Simulation summary

orthorhombic platinum monogermanide by DFT (PBEsol) -> mass per unit volume 13.74 g/cc, average nearest-neighbour interatomic distance 2.487 Å, unit-cell parameter a 5.742 Å, b lattice parameter 3.710 Å, c-axis lattice parameter 6.074 Å, average nearest-neighbor distance at the 10-coordinate Pt site 2.735 Å; vs expt.: a = 5.719, b = 3.697, c = 6.084 Å (diffraction, on the paper's own axes)